Calculated properties

Measurements on RuSb2 (Pnnm) find a volume of 21.05 Å³/atom (diffraction).
Task: estimate the GGA-PBE result for marcasite-type ruthenium diantimonide in Pnnm.
Answer: average volume per atom 22 A^3/atom

Experiment gives BeI2 (I41/acd) a volume of 33.01 Å³/atom (diffraction).
Task: estimate the PBE+D3 result for β-beryllium iodide.
Answer: average volume per atom 32 A^3/atom

In the lab, CaMoO4 (I41/a) shows a volume of 12.98 Å³/atom (diffraction).
Q: What does GGA-PBEsol give for scheelite-type calcium molybdate in I4_1/a?
A: The average volume per atom is 13 A^3/atom.

Task: estimate the RPBE result for FeB-type titanium monosilicide.
Answer: average volume per atom 15 A^3/atom

Task: estimate the rev-vdW-DF2 result for inverse spinel cobalt ferrite in Imma.
Answer: average volume per atom 10 A^3/atom

Experiment gives Cs4Ge(P2Se6)2 (Pca21) a volume of 32.01 Å³/atom (293 K, diffraction).
Q: What does r2SCAN0 give for Cs4Ge(P2Se6)2 in Pca2_1?
A: The average volume per atom is 34 A^3/atom.

In experiments on Ni31Si12 (P321), the volume is 11.01 Å³/atom (diffraction).
Q: What does r2SCAN+D4 give for Ni31Si12 in P321?
A: The average volume per atom is 11 A^3/atom.

Q: What does SCAN give for Pb3Bi(PO4)3 in Cc?
A: The average volume per atom is 15 A^3/atom.